LDA run on (001) rock-salt ZrC surface, 7.0 Å film finished: work function φ = 4.26 eV [experiment: ZrC (Fm-3m): work function 3.5 eV]
HSE03 run on (100) Ge3Si surface (space group P-4m2, tetragonal), 5.9 Å film, hydrogen-capped finished: conduction band minimum below the vacuum level = 2.98 eV